HfSiGe2O8 in Pmmm
functional: PET-MAD-S 1.6 (machine-learned potential)
remark: without LO-TO splitting
maximum zone-center phonon frequency (no LO-TO splitting): 935 cm-1

ZrTe₂ in R-3m, No. 166
functional: rVV10
N(E) within ~0.2 eV of EF: 0.312 states/eV per atom

Gd₂MnFe₂ in Immm, No. 71, under an applied pressure of 2.5 GPa
functional: PBEsol
remark: without LO-TO splitting
maximum zone-center phonon frequency (no LO-TO splitting): 237 cm-1

chalcopyrite AgAlTe₂, under uniaxial strain of +0.8% in the [110] direction
functional: r²SCAN
mean atomic volume: 31 Å^3/atom
experiment: unstrained AgAlTe2 (I-42d): volume 29.31 Å³/atom (diffraction)

NaRhTe₂ in R-3m, No. 166
functional: PET-OMat-S (machine-learned potential)
formation energy per atom: -0.6 eV per atom

Ba₄Pt in P2/m, No. 10
functional: PBEsol
mean atomic volume: 50 Å^3/atom

Ba₄Si₂SeS₇ in P1, No. 1
functional: HSE06
computed VBM–CBM gap: 3.9 eV

Mg₂ZnO₃ in Cmcm, No. 63
functional: PBEsol
remark: without LO-TO splitting
maximum zone-center phonon frequency (no LO-TO splitting): 538 cm-1

Mg₂SnSiO₆ in C2/m, No. 12
functional: PET-OMAD-S (machine-learned potential)
elastic Debye temperature θD: 524.7 K

Mg₂SiO₄ in Fddd, No. 70
functional: r²SCAN
density: 3.206 g/cm³
mean nearest-neighbour (NN) spacing: 1.735 Å
lattice constant a: 5.827 Å
b-axis lattice constant: 9.288 Å
c lattice constant: 10.77 Å
Mg-site bond length averaged over the 6 nearest neighbours: 2.158 Å
experiment: Mg2SiO4 (forsterite, Pnma): density 3.22 g/cm³ (theoretical density)

Al3N2P in P3m1
functional: LDA
N(E) within ~0.4 eV of EF: 0.056 states/eV per atom

Cu₂MgSnS₂Se₂ in C2, No. 5
functional: PBEsol
remark: without LO-TO splitting
maximum zone-center phonon frequency (no LO-TO splitting): 346 cm-1